Computed values

At the DFT (r2SCAN) level, wurtzite GaN with Y on 50% of the cation sites (stress-free, one quasi-random Ga24Y24N48 cell) (remark: not checked against measurements) shows a unit-cell dimension a of 3.575 Å and a c of 5.221 Å.
At the DFT-PBEsol level, wurtzite Al0.75Sc0.25N co-doped with Mg (8.33% of cation sites) and Zr (8.33% of cation sites) (unstressed, disorder represented by a single Al28Sc12Zr4Mg4N48 quasirandom cell) (remark: not checked against measurements) shows a unit-cell dimension a of 3.311 Å and a c of 4.961 Å.
In experiments on YSi (Cmcm), a = 4.25 Å (on the paper's own axes). At the RPBE level, CrB-type YSi in Cmcm (axes c < a < b) shows a length of lattice vector a of 4.310 Å, a unit cell dimension b of 10.640 Å and a lattice constant c of 3.867 Å.
At the hybrid DFT (HSE06) level, wurtzite Al0.75Sc0.25N with O on 6.25% of the anion sites and compensating vacancies on 2.08% of the cation sites (stress-free, one quasi-random Al35Sc12N45O3 cell) (remark: not checked against measurements) shows a unit-cell dimension a of 3.223 Å and a c of 4.999 Å.
At the DFT (LDA) level, TiO2 (rutile phase, 8-f.u. supercell, 1 Ti replaced with Zr) ((101) film commensurately strained to IrO2, P-1 symmetry, axes in the ideal rutile setting) (remark: not checked against measurements; for one orientation of the dopants; its symmetry isn't settled) shows a length of lattice vector a of 4.619 Å, a unit-cell dimension b of 4.440 Å, a lattice constant c of 2.973 Å, a volume per formula unit of 30.47 Å³ and a maximum angular distortion of the unit cell from 90° of 1.3 °.
Experiment gives RuSi (Pm-3m) a = 2.9 Å (α, CsCl type). At the DFT (r2SCAN) level, RuSi in Pm-3m shows a length of lattice vector a of 2.916 Å.
Experimentally, V3Sb (Pm-3n) has a = 4.92 Å (powder). According to DFT (r2SCAN), A15 V3Sb in Pm-3n has a length of lattice vector a of 4.905 Å.
According to DFT (r2SCAN), wurtzite AlN co-doped with Ca (16.7% of cation sites) and Ti (16.7% of cation sites) ((0001)-oriented film at -1% biaxial strain, single Al32Ca8Ti8N48 special quasirandom structure) (remark: not checked against measurements) has a unit-cell dimension a of 3.222 Å and a c of 5.156 Å.